Simulation summary

r2SCAN predicts that SrTi2PbO6 (strontium titanium lead oxide) in P4/mmm, No. 123 (external pressure of 2 GPa) has a lattice constant a of 3.912 Å, a lattice constant c of 7.830 Å, a density of 6.742 g/cm³ and a mean distance to the nearest neighbour of 2.114 Å. r2SCAN gives B1 NaCl (external pressure of 3 GPa) a lattice constant a of 5.425 Å, a density of 2.432 g/cm³, a mean distance to the nearest neighbour of 2.712 Å, a shortest distance from Na to its first shell of neighbours of 2.712 Å, a longest distance from Na to its first shell of neighbours of 2.712 Å and a change in volume of -8.417 %. Experimentally, NaCl (cubic, Fm-3m) at ambient pressure has a = 5.64 Å. Experimentally, NaCl (face-centred cubic, Fm-3m) at ambient pressure has a density of 2.16 g/cm³. r2SCAN predicts that Nb2CN in Pm, No. 6 (-3% biaxial strain parallel to (100)) has a lattice constant a of 6.447 Å, a lattice constant b of 3.052 Å, a lattice constant c of 8.666 Å, a density of 8.251 g/cm³, a mean distance to the nearest neighbour of 2.152 Å and a longest distance from Nb to its first shell of neighbours of 2.307 Å. PBE predicts that ScIn2GaN4 in Cmmm has a lattice constant a of 6.460 Å, a lattice constant b of 12.93 Å, a lattice constant c of 4.602 Å, a density of 6.918 g/cm³, a mean distance to the nearest neighbour of 2.234 Å and a shortest distance from In to its first shell of neighbours of 2.279 Å. r2SCAN gives HfZrTi2O8 in C2/m a lattice constant a of 9.433 Å, a lattice constant b of 6.223 Å, a lattice constant c of 4.717 Å, a density of 5.919 g/cm³, a mean distance to the nearest neighbour of 1.990 Å and a β of the conventional cell of 90.58 °. PBEsol predicts that SrCaRu2O6 in I-42m (-3% uniaxial strain along [110]) has a lattice constant a of 5.351 Å, a lattice constant c of 7.949 Å, a density of 6.218 g/cm³, a mean distance to the nearest neighbour of 2.050 Å, a shortest distance from O to its first shell of neighbours of 1.928 Å and a longest distance from O to its first shell of neighbours of 1.990 Å. PBEsol gives cubic NbC (external pressure of 1.5 GPa) a lattice constant a of 4.440 Å, a density of 7.959 g/cm³, a mean distance to the nearest neighbour of 2.220 Å, a shortest distance from Nb to its first shell of neighbours of 2.220 Å, a longest distance from Nb to its first shell of neighbours of 2.220 Å and a change in volume of -0.463 %. Experimentally, NbC (fcc, Fm-3m) at ambient pressure has a = 4.47 Å (298 K). Experimentally, NbC (rock-salt, Fm-3m) at ambient pressure has a density of 7.6 g/cm³. PBE+U gives EuGeS3 in P-1, No. 2 a lattice constant a of 8.555 Å, a lattice constant b of 8.639 Å and a lattice constant c of 11.98 Å. In experiments on it, a = 8.389 Å (triclinic cell in reduced order a<b<c, on the paper's own axes). PBEsol predicts that CuAu-ordered Ga2PAs has a lattice constant a of 3.921 Å, a lattice constant c of 5.550 Å, a density of 4.775 g/cm³ and a mean distance to the nearest neighbour of 2.387 Å. r2SCAN predicts that MgSr2TeO6 in P4/mmm, No. 123 (external pressure of 6 GPa) has a lattice constant a of 3.911 Å, a lattice constant c of 8.071 Å, a density of 5.692 g/cm³, a mean distance to the nearest neighbour of 2.034 Å, a shortest distance from Mg to its first shell of neighbours of 1.955 Å and a longest distance from Mg to its first shell of neighbours of 1.955 Å. PBE gives GaAlSb2 (gallium aluminum antimonide) in P-4m2, No. 115 a lattice constant a of 4.401 Å, a lattice constant c of 6.221 Å, a density of 4.688 g/cm³ and a mean distance to the nearest neighbour of 2.694 Å. PBE+U gives Cs4Fe3HgF12 (cesium iron mercury fluoride) in R-3m, No. 166 a lattice constant a of 6.627 Å and a lattice constant c of 31.95 Å. PBE gives Heusler Ni2MnSn in Fm-3m, No. 225 a lattice constant a of 6.059 Å, a density of 8.690 g/cm³ and a mean distance to the nearest neighbour of 2.624 Å. Measurements on it find a = 6.048 Å (L2_1 (Heusler)). PBEsol gives Ba2FeNbO6 in P4/mmm (+1.6% biaxial strain in the (110) plane) a lattice constant a of 4.006 Å, a lattice constant c of 8.373 Å, a density of 6.422 g/cm³, a mean distance to the nearest neighbour of 2.146 Å, a shortest distance from Ba to its first shell of neighbours of 2.778 Å and a longest distance from Ba to its first shell of neighbours of 3.021 Å. PBEsol gives YMn3Nb3Ge6 in P6mm (-1.6% biaxial strain in the (0001) plane) a lattice constant a of 5.295 Å, a lattice constant c of 8.412 Å, a density of 7.871 g/cm³, a mean distance to the nearest neighbour of 2.551 Å, a shortest distance from Nb to its first shell of neighbours of 2.648 Å and a longest distance from Nb to its first shell of neighbours of 2.768 Å. LDA predicts that In4Ga2P3As3 in Cm, No. 8 (+3% biaxial strain parallel to (001)) has a lattice constant a of 18.42 Å, a lattice constant b of 4.211 Å, a lattice constant c of 8.053 Å, a density of 5.015 g/cm³, a mean distance to the nearest neighbour of 2.492 Å and a shortest distance from As to its first shell of neighbours of 2.467 Å. rev-vdW-DF2 gives Sn2Ge2Se3Te in Pm, No. 6 a lattice constant a of 4.631 Å, a lattice constant b of 4.088 Å, a lattice constant c of 11.40 Å, a density of 5.747 g/cm³, a mean distance to the nearest neighbour of 2.687 Å and a β of the conventional cell of 90.06 °. PBEsol gives TiIr3O8 in Cmmm (+2% uniaxial strain along [001]) a lattice constant a of 6.341 Å, a lattice constant b of 6.368 Å, a lattice constant c of 6.333 Å, a density of 9.774 g/cm³, a mean distance to the nearest neighbour of 1.960 Å and a shortest distance from Ti to its first shell of neighbours of 1.958 Å. PBE predicts that intermetallic AgHg in P213, No. 198 has a lattice constant a of 5.525 Å, a density of 12.15 g/cm³ and a mean distance to the nearest neighbour of 2.894 Å. PBEsol gives Ta3FeS6 (tantalum iron sulfide) in P6322, No. 182 (-0.5% [0001] uniaxial strain) a lattice constant a of 5.667 Å, a lattice constant c of 11.38 Å, a density of 8.303 g/cm³, a mean distance to the nearest neighbour of 2.319 Å, a shortest distance from Ta to its first shell of neighbours of 2.440 Å and a longest distance from Ta to its first shell of neighbours of 2.475 Å. Experimentally, unstrained Ta3FeS6 (ordered 2s-NbS2 superstructure, P6322) has a = 5.739, c = 12.289 Å (X-ray powder diffraction). LDA predicts that Sr2HfSnO6 (strontium hafnium tin oxide) in P4/mmm, No. 123 has a lattice constant a of 5.709 Å, a lattice constant c of 4.061 Å, a density of 7.131 g/cm³, a mean distance to the nearest neighbour of 2.187 Å, a shortest distance from O to its first shell of neighbours of 2.015 Å and a longest distance from O to its first shell of neighbours of 2.031 Å. PBE+U gives Sr4FeNbO8 (strontium iron niobium oxide) in Cmmm, No. 65 a lattice constant a of 5.655 Å, a lattice constant b of 12.76 Å and a lattice constant c of 5.650 Å. PBEsol predicts that NaLaHf2O6 (sodium lanthanum hafnium oxide) in I-42m, No. 121 has a lattice constant a of 5.632 Å, a lattice constant c of 8.236 Å, a density of 7.815 g/cm³, a mean distance to the nearest neighbour of 2.155 Å, a shortest distance from O to its first shell of neighbours of 2.059 Å and a longest distance from O to its first shell of neighbours of 2.063 Å. LDA gives MgCdS2 in P3m1 (at 8 GPa) a lattice constant a of 3.901 Å, a lattice constant c of 6.275 Å, a density of 4.033 g/cm³, a mean distance to the nearest neighbour of 2.360 Å, a shortest distance from Cd to its first shell of neighbours of 2.411 Å and a longest distance from Cd to its first shell of neighbours of 2.419 Å.